Simulation summary

Q: What does hybrid DFT (HSE06) give for Ni$_4$RhTaO$_8$ (Immm)?
A: The mean altermagnetic splitting in HSE06 is 0.043 eV.

Task: estimate the PBEsol+DMFT at 600 K with a fixed double counting, paramagnetic result for CaMg$_8$Tc(CN$_2$)$_{10}$ (P$\bar{3}$m1) (double counting: fixed, bands: pbesol, kelvin: 600).
Answer: paramagnet's gap by DMFT 0.0 eV, mass enhancement by DMFT 1.88, electronic heat capacity coefficient γ by DMFT, per formula unit 20.0 mJ/(mol K²), paramagnet's largest lasting local moment along one axis by DMFT 0.60 μB and largest instantaneous local moment along one axis by DMFT 1.45 μB

Q: What does DFT (r2SCAN) give for Ca$_3$Zr$_4$As$_3$ (P4/nmm) (remark: the magnetic order is undecided)?
A: The largest atomic moment is 0.06 μB, the magnetisation is 0.00 T, the size of the spin polarisation at Fermi level is 0.00 % and the lead of parallel spins over the best other order is 0.0 meV per magnetic atom.

Task: estimate the PET-MAD, harmonic, on a structure that the potential relaxed and DFT didn't result for Mg$_3$BiAs$_2$P (P6$_3$/mmc).
Answer: lowest optical phonon at Γ (negative if imaginary) by a learned potential -46 cm⁻¹, highest phonon at Γ without the LO shift by a learned potential 407 cm⁻¹, lowest phonon among the waves that double the cell (negative if imaginary) by a learned potential -40 cm⁻¹, most imaginary phonon (negative, or 0 if there is none) by a learned potential -46 cm⁻¹ and top of the phonon spectrum by a learned potential 407 cm⁻¹

Q: What does DFT (r2SCAN) give for La3ZrN4 (I41/acd)?
A: The volume is 16.5 Å³/atom.

Task: estimate the constrained RPA (on r²SCAN's bands without spin) result for LiTiO$_2$ (Fd$\bar{3}$m).
Answer: Hund's coupling J in the frontier d bands by constrained RPA 0.44 eV, ratio of the cost of moving an electron between two ions to its orbitals' spread by hopping 1.32, ratio U/W of the frontier d bands by constrained RPA 1.68 and repulsion U in the frontier d bands by constrained RPA 4.8 eV

Task: estimate the DFT (r2SCAN) result for the (016) Y$_2$CrNiSi$_4$ surface (Pmmn).
Answer: surface energy 1.46 J/m2

Q: What does DFT (r2SCAN) give for post-aragonite SrCO3 (Pmmn)?
A: The volume is 11.6 Å³/atom.
In experiments on SrCO3 (Pnma), the volume is 12.84 Å³/atom (diffraction).

Task: estimate the hybrid DFT (HSE06) result for YCdAsO (P4/nmm).
Answer: volume 19.0 Å³/atom

Task: estimate the DFT (r2SCAN) result for Ni$_3$Pd$_6$Te (C2/m).
Answer: density 10.83 g/cm³, energy above competing phases 72 meV/atom, cohesive energy 4.14 eV/atom and states at Fermi level 0.71 per eV per atom

Q: What does r²SCAN+U+rVV10 give for Cr$_3$O$_8$ (C2/m)?
A: The magnetic moment is 0.00 μB/atom.

Task: estimate the DFT (r2SCAN) result for Nb$_5$B$_3$ (I4/mcm).
Answer: density 7.76 g/cm³, energy above competing phases 117 meV/atom, cohesive energy 6.89 eV/atom and states at Fermi level 0.64 per eV per atom

Q: What does hybrid DFT (HSE06) give for NaLa$_2$Cu$_3$O$_6$ (P4/mmm)?
A: The calculated band gap is 2.81 eV.

Q: What does r²SCAN+rVV10 give for Au$_2$(O$_2$)F$_6$ (I4$_1$/a)?
A: The volume is 16.1 Å³/atom.

Task: estimate the PBEsol+DMFT at 300 K with a fixed double counting result for MnBe$_3$ (I4/mmm) (double counting: fixed, bands: pbesol, kelvin: 300).
Answer: magnetic ions' share of the states at the poorer edge of the gap by DMFT, taken as 0 if there is no gap or a wide band sets it 0.00 %

Q: What does DFT (r2SCAN) give for Li$_2$Cu$_4$AuAsCl (P4/nmm)?
A: The bulk modulus is 63 GPa.

Task: estimate the DFT (r2SCAN) result for Mn3Zn2Ge5 (P4/mmm).
Answer: formation energy 0.11 eV/atom

Task: estimate the DFT (r2SCAN) result for Th$_2$Tc$_3$Co (C2/m).
Answer: calculated band gap 0.00 eV

Q: What does r²SCAN+U give for NiSnO$_3$ (Cmcm)?
A: The formation energy is -1.59 eV/atom.

Q: What does DFT (r2SCAN) give for NbWO$_4$ (P2$_1$)?
A: The magnetic moment is 0.00 μB/atom.

Q: What does DFT (r2SCAN) give for Fe6NiRh4Ga (P2/m)?
A: The shear modulus is 64 GPa and the Young's modulus is 175 GPa.

Task: estimate the r²SCAN+rVV10 result for MnC6O2N10H8 (Aea2).
Answer: volume 9.4 Å³/atom
In the lab, MnC6O2N10H8 (Aea2) shows a volume of 9.71 Å³/atom (113 K, diffraction).

Task: estimate the DFT (r2SCAN) result for WSi$_3$ (P2$_1$/m).
Answer: formation energy -0.12 eV/atom

Q: What does DFT (r2SCAN) give for FeGa2Al (Cmmm)?
A: The formation energy is -0.14 eV/atom.

Q: What does DFT (r2SCAN) give for the (001) surface of TaMn (P4/nmm)?
A: The work function is 3.83 eV.

Q: What does r²SCAN+rVV10 give for FeS (R$\bar{3}$m) (remark: the magnetic order is undecided)?
A: The largest atomic moment is 3.30 μB, the magnetisation is 0.00 T and the size of the spin polarisation at Fermi level is 0.00 %.
In the lab, FeS (hexagonal) shows an ordered moment of 4 μB (for Fe, neutron diffraction).

Q: What does PBEsol+DMFT at 600 K give for Ni$_2$Pd$_5$Te (C2/m) (double counting: following, bands: pbesol, kelvin: 600)?
A: The magnetic ions' share of the states at the poorer edge of the gap by DMFT, taken as 0 if there is no gap or a wide band sets it is 0.00 %.

Task: estimate the DFT (r2SCAN) result for the (101) V$_9$InSn$_2$ surface (P4/mmm).
Answer: work function 3.56 eV

Q: What does r²SCAN+rVV10 give for YAl$_3$S$_6$ (I4$_1$/acd)?
A: The volume is 20.0 Å³/atom.

Task: estimate the r²SCAN+rVV10 result for BiP2O6F (P21/c).
Answer: volume 13.1 Å³/atom

Task: estimate the harmonic phonons (r²SCAN+U, with PBEsol+U's Born charges) result for NaV(SO4)F2 (P21/c).
Answer: lowest optical phonon at Γ (negative if imaginary) by r2SCAN+U 34 cm⁻¹, highest phonon at Γ without the LO shift by r2SCAN+U 1253 cm⁻¹, lowest phonon among the waves that double the cell (negative if imaginary) by r2SCAN+U 17 cm⁻¹, most imaginary phonon (negative, or 0 if there is none) by r2SCAN+U 0 cm⁻¹, top of the phonon spectrum by r2SCAN+U 1276 cm⁻¹ and mean phonon frequency by r2SCAN+U 421 cm⁻¹

Q: What does DFT (r2SCAN) give for the (110) BiInO$_3$ surface (Pnma)?
A: The surface energy is 0.91 J/m2.